Task: estimate the GGA-PBEsol result for a (1 1 0)-oriented Li3In surface (space group Fm-3m, no. 225) (film 7.0 angstroms in thickness).
Answer: calculated VBM–CBM gap 0.00 eV

Task: estimate the GGA-PBE result for the (010) surface of WNbO4 (space group Cmmm) (10.6 Å film).
Answer: workfunction 4.59 eV

Q: What does GGA-PBE give for a (0 1 0)-oriented ZrTi5N6 surface (space group C2/m, no. 12) (film 9.2 angstroms in thickness)?
A: The DOS near E_F (about ±0.2 eV) is 0.381 states/eV per atom.

Q: What does PBE0@PBE give for a 2D sheet of PbSnBr4 (space group C2/m, no. 12) (N = 2 layers)?
A: The ionization potential is 7.37 eV.

Q: What does PET-MAD-S 1.6 (machine-learned potential) give for a (1 1 0)-oriented zinc-blende cadmium(II) selenide surface (space group F-43m, no. 216) (film 11.0 angstroms in thickness)?
A: The surface energy γ is 0.37 J m⁻².

Q: What does SevenNet-l3i5 (machine-learned potential) give for a C-for-N substitution (site 4 of 6) in ordered In0.5Al0.5N (space group Cm, no. 8) (1 out of 18)?
A: The substitution energy is 3.28 eV.

Q: What does PBE+D3(BJ) give for the neutral H interstitial in CdI2-type hafnium disulphide (27-atom supercell at +3% (0001) epitaxial strain)?
A: The greatest distance moved by any host atom is 0.139 angstrom.

Q: What does GGA-PBE give for a (0 1 0)-oriented PbGeO4 surface (space group Cmmm, no. 65) (film 13.7 angstroms in thickness)?
A: The electron affinity is 7.31 eV.

Q: What does r2SCAN+rVV10 give for cobalt metal (space group Fm-3m, no. 225)?
A: The DOS near E_F (about ±0.4 eV) is 0.715 states/eV per atom, the DOS spin polarization near E_F is -68.08 % and the largest atomic spin magnetic moment is 1.858 μB.
When Co (cubic close-packed (fcc), nanocrystalline, Fm-3m) is measured, the ordered moment is 1.8 μB (film, 21.6 nm, for Co, 300 K, SQUID magnetometry).

Q: What does GGA-PBEsol give for neutral Mg on the Hg site in Mg2HgSeTe2 (space group I-4m2, no. 119) (30-atom supercell, +2.4% in-plane biaxial strain, (001)-oriented in the ordered crystal's frame)?
A: The calculated largest spacing between adjacent energy levels near the Fermi level is 0.976 eV and the calculated electronic gap between occupied and empty levels is 0.976 eV.

Task: estimate the GGA-PBE result for the (11-20) surface of SrMn2As2 (space group P-3m1) (4.0 Å film) (remark: not the ground state).
Answer: magnetization M 1.39 μB per atom

Q: What does GGA-PBEsol give for ordered W0.6Mo0.4 (space group Fmmm, no. 69)?
A: The DOS near E_F (about ±0.2 eV) is 0.515 states/eV per atom.

Task: estimate the HSE06 result for a (10-10)-oriented wurtzite mercuric telluride surface (space group P63mc, no. 186) (film 15.9 angstroms in thickness).
Answer: calculated VBM–CBM gap 0.74 eV
In experiments on bulk HgTe (F-43m), the band gap is 0.0 eV (300 K).

Task: estimate the PET-OMat-S (machine-learned potential) result for a (1 1 0)-oriented FeCoPtNi surface (space group P4mm, no. 99) (film 5.5 angstroms in thickness).
Answer: surface energy γ 2.22 J m⁻²

Q: What does PET-MAD-S 1.6 (machine-learned potential) give for neutral Si on the Pd site (11-fold site) in Pd6GeSi2 (space group P3, no. 143) (27-atom supercell, referenced to the pure elements)?
A: The defect formation energy is 1.78 eV.

Task: estimate the GGA-PBEsol result for In2GaAlO6 (space group R3).
Answer: stiffness matrix element C33 245.2 GPa, stiffness matrix element C44 77.21 GPa, maximum zone-centre vibrational frequency of the computational cell 652.8 cm-1, ΔH_mix relative to Ga3AlO6 (R3) and In3AlO6 (R3) 7.328 meV per atom, ν_H 0.291 and polycrystalline longitudinal sound velocity 6.681 km s⁻¹

Task: estimate the LDA result for an In-for-Sn substitution in SnMoS4 (space group P-6m2, no. 187) (1 out of 4).
Answer: substitution energy -0.21 eV

Q: What does r2SCAN+D4 give for a (11-20)-oriented alpha-lithium metaaluminate surface (film 8.4 angstroms in thickness) (remark: doubtful: it includes the strain energy of another functional's geometry)?
A: The surface energy γ is 2.48 J m⁻².

Q: What does PBE+D3(BJ) give for an As-for-S substitution in VSSe (space group P63mc, no. 186) (1 out of 8) (remark: doubtful)?
A: The total magnetization of the cell is 0.796 μB.

Task: estimate the PET-OMAD-S (machine-learned potential) result for a (0 1 0)-oriented Nb3V2N5 surface (space group Amm2, no. 38) (film 14.3 angstroms in thickness).
Answer: surface energy γ 3.00 J m⁻²

Q: What does GGA-PBEsol give for a (11-20)-oriented LaNi2Si surface (space group R-3m, no. 166) (film 6.0 angstroms in thickness)?
A: The workfunction is 3.71 eV.

Task: estimate the LDA result for the (110) surface of AlN (space group F-43m) (7.8 Å film).
Answer: calculated smallest direct gap 2.550 eV
As measured, AlN (F-43m) has a smallest direct gap of 5.93 eV (film, spectroscopic ellipsometry).

Task: estimate the GGA-PBEsol result for Li3Ag (space group P63/mmc).
Answer: lattice parameter along the a axis 5.706 angstrom and unit cell dimension c 4.635 angstrom

Task: estimate the r²SCAN result for a neutral missing Hf atom (next to 6 N) in Hf4CN3 (space group R-3m, no. 166) (periodic cell with 32 atoms).
Answer: average outward relaxation of the first-neighbor shell around the defect 0.105 angstrom and greatest distance moved by any host atom 0.113 angstrom